Simulation summary

Task: estimate the SevenNet-l3i5 (machine-learned potential) result for CoNiO2 (space group R-3m) (-2.4% biaxial strain in the (11-20) plane) (remark: doubtful: it relaxed to a cell whose proportions differ from the given one's by over 8%).
Answer: energy relative to the unstrained cell 8.054 meV/atom and mean in-plane stress, positive in tension -5.556 GPa

As measured, LaPb3 (Pm-3m) has a volume of 30.16 Å³/atom (diffraction).
Q: What does r2SCAN give for LaPb3 (space group Pm-3m, #221)?
A: The volume is 30 Å³ per atom.

Task: estimate the PET-OMat-S (machine-learned potential) result for Sc3AlN4 (space group Imm2, #44).
Answer: energy of formation -1.7 eV per atom

Q: What does PBE give for In3Al2BN6 (space group P31m, #157) (-0.5% uniaxial strain along [0001])?
A: The energy relative to the unstrained cell is 0.324 meV/atom and the uniaxial stress, positive in tension is -1.593 GPa.

Task: estimate the PBE result for Hf2ZrGeO8 (space group Amm2, #38).
Answer: density 7.996 g/cm³, mean distance to the nearest neighbour 1.965 Å, lattice constant a 3.621 Å, lattice constant b 6.900 Å, lattice constant c 10.79 Å and mean distance from the Ge site to its 8 nearest neighbours 2.196 Å

Task: estimate the LDA (VWN) result for Sr3PbF8 (space group Pm-3m, #221).
Answer: mean electron mass 1.04 electron masses

Q: What does PET-OMat-S (machine-learned potential) give for Ac3In (space group P63/mmc, #194)?
A: The volume is 39 Å³ per atom.

Q: What does PET-OMAD-S (machine-learned potential) give for CuAl3 (space group P4/mmm, #123)?
A: The bulk modulus is 91 GPa.

Experimentally, unstrained MgO (Fm-3m) has an electronic permittivity of 3 (square of refractive index).
Task: estimate the PBEsol result for wurtzite magnesium oxide (space group P63mc, #186) (+1.12% shear strain between [1-100] and [11-20]).
Answer: lowest optical phonon at the zone centre (negative if imaginary) 190.4 cm⁻¹ and mean electronic relative permittivity 3.011

Q: What does PBE give for Na2CoFeF6 (space group C2/m, #12)?
A: The lowest optical phonon at the zone centre (negative if imaginary) is 75.47 cm⁻¹.

Task: estimate the r2SCAN+D3(BJ) result for Hf3Zr2S3Se7 (space group P3m1, #156) (-1.5% biaxial strain in the (0001) plane).
Answer: lattice constant a 3.672 Å, lattice constant c 30.68 Å, density 6.337 g/cm³, mean distance to the nearest neighbour 2.622 Å, shortest distance from Hf to its first shell of neighbours 2.537 Å and longest distance from Hf to its first shell of neighbours 2.663 Å

Task: estimate the PBE result for Al2NP (space group P3m1, #156) (-4.5% biaxial strain in the (0001) plane).
Answer: energy relative to the unstrained cell 45.81 meV/atom and mean in-plane stress, positive in tension -11.59 GPa

Q: What does PBEsol give for Ag5As (space group R32) (-0.8% biaxial strain in the (0001) plane)?
A: The density of states at the Fermi level is 0.301 states/eV per atom, the energy relative to the unstrained cell is 1.028 meV/atom and the mean in-plane stress, positive in tension is -1.205 GPa.

Task: estimate the PBE result for a sheet of tungsten ditelluride.
Answer: calculated band gap 1.1 eV

Task: estimate the PBE result for a sheet of zinc indium sulfide (+1.2% biaxial strain in its plane).
Answer: energy relative to the unstrained cell 2.289 meV/atom and mean in-plane stress, positive in tension 1.909 N/m

Q: What does PBE give for Ge2N2O (space group Imm2, #44) (+3% uniaxial strain along [010])?
A: The hole mass (harmonic mean over directions) is 1.363 m_e, the energy relative to the unstrained cell is 5.728 meV/atom and the uniaxial stress, positive in tension is 4.381 GPa.

Q: What does PBE give for Fe2HF (space group P-4m2, #115) (at 6 GPa)?
A: The net moment is 1.4 μB per atom.

Task: estimate the PBEsol result for TiMo2Ni9 (space group R3m, #160) (-0.5% uniaxial strain along [0001]).
Answer: volume 11 Å³ per atom

Q: What does r2SCAN give for TaNbCN (space group P4/mmm, #123) (+2.4% biaxial strain in the (001) plane)?
A: The volume is 11 Å³ per atom.

Task: estimate the r2SCAN result for InCu7O4 (space group C2/m, #12) (+2.25% biaxial strain in the (001) plane).
Answer: calculated band gap 0.6 eV

Task: estimate the r2SCAN result for Ag2ZnGeH8 (space group P3m1, #156).
Answer: energy of formation 0.4 eV per atom

Q: What does GW (G0W0 from PBE) give for W2SSeTe2 (space group P3m1) (at 2 GPa)?
A: The calculated band gap is 0.9 eV.

In the lab, MoO3 (Pnma) shows a volume of 12.69 Å³/atom (diffraction).
Q: What does SevenNet-0+D3(BJ) (machine-learned potential) give for MoO3 (space group Ama2)?
A: The volume is 16 Å³ per atom.

Q: What does HSE06 give for tetragonal perovskite potassium niobate (+1.6% uniaxial strain along [100])?
A: The calculated smallest direct gap is 3.708 eV.